Computed values

compound	space group	system	experiment	theory	remark	result
Fe₂AgF₃	No. 5	-	-	r²SCAN+U	-	spin polarisation of a current along its best direction 0.0 %; largest altermagnetic splitting 0.00 eV; mean altermagnetic splitting 0.000 eV; lead of the best altermagnetic order over the best other -17.8 meV per magnetic atom
Co₂GdB₂	No. 139	-	-	r²SCAN	-	shear modulus 109 GPa; Young's modulus 264 GPa
diarsenic trioxide	No. 43	-	As2O3 (P21/c): bulk modulus 21 GPa (synchrotron powder diffraction in helium to 30 GPa)	r²SCAN+rVV10	-	bulk modulus 18 GPa
FeKH₃	No. 123	-	-	r²SCAN	-	density 2.94 g/cm³; cohesive energy 2.42 eV/atom
GaNi₉	No. 38	-	-	GGA-PBE	-	shear modulus 68 GPa; Young's modulus 182 GPa
MnCu₂O₃	No. 40	-	-	r²SCAN	-	volume 11.1 Å³/atom
CrAsO4	P21/c	-	-	r²SCAN+U	-	spin polarisation of a current along its best direction 0.0 %; largest altermagnetic splitting 0.00 eV; mean altermagnetic splitting 0.000 eV; lead of the best altermagnetic order over the best other -2.3 meV per magnetic atom
Ba5Al12	Immm	-	-	r²SCAN	-	density 3.39 g/cm³; energy above competing phases 46 meV/atom; cohesive energy 3.38 eV/atom
RuCrBa₂O₆	No. 186	element: Cr	-	PBEsol+U+V	-	mean U by linear response 6.94 eV; mean V to the ligands by linear response 1.36 eV; d share of the valence-band top by PBEsol+U+V 18 %
MnLiGeF₇	No. 5	-	-	r²SCAN+rVV10	-	volume 11.2 Å³/atom
sodium cuprate(III)	No. 12	-	-	HSE	-	energy of formation -0.95 eV/atom
double perovskite GdSr₂SbO₆	-	-	-	r²SCAN	the magnetic order is undecided	largest atomic moment 6.84 μB; magnetisation 0.00 T; lead of parallel spins over the best other order 0.0 meV per magnetic atom